DFT results

We ran r2SCAN+SOC on Hf6CNO (P312) and found that its calculated band-gap energy is 0.00 eV.
We ran HISS on BaSr2CaTe4 (P2/m) (+0.5% biaxial strain in the (100) plane) and found that its calculated band-gap energy is 2.65 eV.
When SmYO2Br2 (Imma) is calculated with rVV10 (remark: doubtful: the gap is so narrow that the bands may be crossed or inverted), the calculated band-gap energy is 0.02 eV.
When HgTeSe2 (C2/m) is calculated with HLE16, the calculated band-gap energy is 0.56 eV.
We ran r2SCAN+rVV10 on W2NiAl3 (R-3m) (on the lattice of Ta2NiAl3) and found that its calculated band-gap energy is 0.00 eV.
When Cs2Hg3Zr2S8 (P-1) is calculated with DFT-PBEsol, the calculated band-gap energy is 1.96 eV.
We ran DFT-HSE06 on AlN (F-43m) (+4.5% uniaxial strain along [001], other dimensions held) and found that its calculated band-gap energy is 4.39 eV. In the lab, unstrained AlN (zincblende, F-43m) shows a band gap of 5.4 eV (298 K).
When ZrPtIn5 (P4/mmm) is calculated with HSE03, the calculated band-gap energy is 0.00 eV.
When LaGeN2F (Cmcm) (-1.6% uniaxial strain along [100]) is calculated with DFT-PBEsol, the calculated band-gap energy is 1.36 eV.
When InAl3P3Sb (Pmm2) is calculated with GW (G₀W₀@r2SCAN), the calculated band-gap energy is 1.69 eV.
When Mg3Zn3S5Se (P3m1) is calculated with DFT-PBEsol, the calculated band-gap energy is 1.76 eV.
When Cu2Sb-type MnAlGe (P4/nmm) is calculated with DFT-HSE06, the calculated band-gap energy is 0.00 eV. As measured, it has a band gap of 0 eV (metallic, no gap).